DFT results

PET-MAD-S 1.6 (machine-learned potential) gives monoclinic TaNbAsP (space group Cm, monoclinic) (1:1 superlattice) a Voigt–Reuss–Hill shear modulus of 100.2 GPa, a Young's modulus E in the Hill approximation of 249.4 GPa, a max. Γ phonon freq. (computed cell) of 389.4 1/cm, a Poisson's ratio (Voigt–Reuss–Hill average) of 0.245, a polycrystalline longitudinal sound velocity of 5.598 km s⁻¹ and an isotropic aggregate V_S of 3.254 km s⁻¹.
PET-MAD-S 1.6 (machine-learned potential) gives tetragonal Re2S2TeSe (space group P-4m2, tetragonal) (2:2 superlattice) a Voigt–Reuss–Hill shear modulus of 47.73 GPa, a Young's modulus E in the Hill approximation of 121.0 GPa, a Poisson's ratio (Voigt–Reuss–Hill average) of 0.267, a polycrystalline longitudinal sound velocity of 4.116 km s⁻¹, an isotropic aggregate V_S of 2.320 km s⁻¹ and a Θ_D (elastic) of 282.8 K.
AM05 predicts that tetragonal MoPt2 (space group I4/mmm, tetragonal) has a density of states N(E) averaged over approximately E_F ± 0.4 eV of 0.719 states/eV per atom.
DFT (PBEsol) predicts that monoclinic ZnSiPSb (space group Cc, monoclinic) has an E_form of -0.10 eV atom⁻¹.
SevenNet-l3i5 (machine-learned potential) predicts that tetragonal Ba2SnPbO6 (space group P4/mmm, tetragonal) (1:1 superlattice) has a Voigt–Reuss–Hill shear modulus of 71.58 GPa, a Young's modulus E in the Hill approximation of 178.0 GPa, a Poisson's ratio (Voigt–Reuss–Hill average) of 0.244, a polycrystalline longitudinal sound velocity of 5.343 km s⁻¹, an isotropic aggregate V_S of 3.111 km s⁻¹ and a Θ_D (elastic) of 410.9 K.
r2SCAN meta-GGA gives zircon-type LuCrO4 an E_form of -2.77 eV atom⁻¹.
DFT (PBEsol) gives Ti4InPb (space group C2/m) (2 + 2 superlattice) an average volume per atom of 18.2 Å3/atom.
r2SCAN meta-GGA predicts that orthorhombic Hf2Zr2C3S (space group Cmmm, orthorhombic) (1:1 superlattice) has an E_form of -1.23 eV atom⁻¹.
optPBE-vdW predicts that hexagonal barium disilicide (space group P6/mmm, hexagonal) has an average volume per atom of 25.8 Å3/atom. As measured, BaSi2 (P6/mmm) has a volume of 26.87 Å³/atom (diffraction).
r2SCAN+D3(BJ) predicts that a two-dimensional structure of GaTeSiAs (180°-twisted bilayer, Te-on-As stacking) has a calculated bandgap energy of 1.07 eV.
PET-OMat-S (machine-learned potential) predicts that tetragonal MoWFe2Pt4 (space group P4/mmm, tetragonal) (1:1 superlattice) has an E_form of -0.24 eV atom⁻¹.
revTPSS predicts that hexagonal Sc2Al (space group P63/mmc, hexagonal) has a density of states N(E) averaged over approximately E_F ± 0.4 eV of 1.106 states/eV per atom.
HSE06 hybrid DFT predicts that trigonal Ca2Ni3CuSiGe (space group P3m1, trigonal) (2:2 superlattice) has an average volume per atom of 17.4 Å3/atom.
HSE12s predicts that IrNi3 (space group Imm2) (remark: doubtful: the cells may be in different spin or electronic states, so their differences needn't come from the stated change) has a density of states N(E) averaged over approximately E_F ± 0.4 eV of 0.341 states/eV per atom, a spin polarization around the Fermi energy of -37.42 % and a maximum site-projected spin moment of 1.386 μ_B.
PET-OMat-S (machine-learned potential) gives rhombohedral ZnSbP (space group R3m, rhombohedral) an average volume per atom of 21.2 Å3/atom.
r2SCAN+D3(BJ)-ATM predicts that Hf3Nb3Sn2 (space group R-3) (2 + 2 superlattice) has an average volume per atom of 19.9 Å3/atom.
r2SCAN meta-GGA predicts that La2Y2Mg2AlGa (space group P4mm) (1 + 1 superlattice) has an E_form of -0.34 eV atom⁻¹.
DFT (PBEsol) predicts that LaZrMn4 (space group Pmma) (2 + 2 superlattice) has an average volume per atom of 15.1 Å3/atom.
PET-OMat-S (machine-learned potential) predicts that orthorhombic Hf2ZnN (space group Cmcm, orthorhombic) has a Θ_D (elastic) of 371.1 K.
OFR2 predicts that cubic UCo4Sn (space group F-43m, cubic) has an E_form of -0.07 eV atom⁻¹.
BEEF-vdW predicts that tetragonal ZrPdPtGe2 (space group I-4m2, tetragonal) has a reflectance (589 nm) of 52.79 %, a real refractive index (589 nm) of 3.107, an optical extinction coefficient at a wavelength of 589 nm of 3.075, a real refractive index (193 nm) of 1.654 and an optical extinction coefficient at a wavelength of 193 nm of 2.276.
r2SCAN+rVV10 predicts that Zn2CrWN4 (space group P3m1) (1 + 1 superlattice) has a density of states N(E) averaged over approximately E_F ± 0.4 eV of 0.117 states/eV per atom.
DFT (PBEsol) gives monoclinic VAgAu (space group C2/m, monoclinic) (2:2 superlattice) a calculated bandgap energy of 0.00 eV.
HSE06 hybrid DFT gives Sc4ZrTiO2 (space group P-6m2) (1 + 1 superlattice) a density of states N(E) averaged over approximately E_F ± 0.4 eV of 0.611 states/eV per atom.
DFT-LDA predicts that tetragonal CdHgSe2 (space group P-4m2, tetragonal) (1:1 superlattice) has a Voigt–Reuss–Hill shear modulus of 15.55 GPa, a Young's modulus E in the Hill approximation of 42.83 GPa, a Poisson's ratio (Voigt–Reuss–Hill average) of 0.377, a polycrystalline longitudinal sound velocity of 3.329 km s⁻¹, an isotropic aggregate V_S of 1.479 km s⁻¹ and a Θ_D (elastic) of 164.6 K.
EAM (force field) gives orthorhombic MoWPt4 (space group Pmmm, orthorhombic) (1:1 superlattice) a K_0 of 198 GPa.
DFT (PBEsol) gives tetragonal V2Ru4ZnSi (space group P4/mmm, tetragonal) (1:1 superlattice) an average volume per atom of 12.8 Å3/atom.
DFT-LDA gives tetragonal GeSi3 (space group I-42d, tetragonal) a calculated bandgap energy of 0.47 eV.
PET-MAD-S 1.6+D3(BJ) (machine-learned potential) predicts that tetragonal FrCsPtH2 (space group I4mm, tetragonal) (1:1 superlattice) has an E_form of -0.37 eV atom⁻¹.
r2SCAN meta-GGA gives orthorhombic Co2PtPdCuSi (space group Pmm2, orthorhombic) (3:3 superlattice) (remark: doubtful: it includes the strain energy of another functional's geometry) an E_form of 0.01 eV atom⁻¹.
PET-OMAD-S (machine-learned potential) gives monoclinic TaAsP (space group Cm, monoclinic) a Voigt–Reuss–Hill shear modulus of 92.09 GPa, a Young's modulus E in the Hill approximation of 228.5 GPa, a max. Γ phonon freq. (computed cell) of 359.6 1/cm, a Poisson's ratio (Voigt–Reuss–Hill average) of 0.241, a polycrystalline longitudinal sound velocity of 5.314 km s⁻¹ and an isotropic aggregate V_S of 3.105 km s⁻¹.
r2SCAN meta-GGA predicts that orthorhombic Sc3GeS2 (space group Immm, orthorhombic) has an average volume per atom of 18.8 Å3/atom.